Calculated properties

In the lab, BaGe6 (Cmcm) shows a volume of 22.73 Å³/atom (293 K, diffraction). We ran r²SCAN on BaGe6 [Im-3m, #229] and found that its atomic volume is 25.4 Å³/atom.
We ran r2SCAN+D4 on AsCl3 [Pnma, #62] and found that its atomic volume is 28.4 Å³/atom.
We ran r²SCAN on Li3Sc3Ni2Pb3 [P3m1, #156] and found that its atomic volume is 17.7 Å³/atom.
Experiment gives VCoB3 (Cmcm) a volume of 7.95 Å³/atom (diffraction). We ran GGA-PBE on VCoB3 [Cmcm, #63] and found that its atomic volume is 7.8 Å³/atom.
Measurements on KPO3 (Pnma) find a volume of 17.11 Å³/atom (diffraction). We ran GGA-PBE on KPO3 [Pnma, #62] and found that its atomic volume is 17.2 Å³/atom.
When OsSi4As3P [P1, #1] is calculated with r²SCAN, the atomic volume is 18.4 Å³/atom.
We ran r2SCAN+rVV10 on EuBiGeO6 [P312, #149] and found that its atomic volume is 13.1 Å³/atom.
We ran r2SCAN+rVV10 on Th2ICl7 [C2, #5] and found that its atomic volume is 30.9 Å³/atom.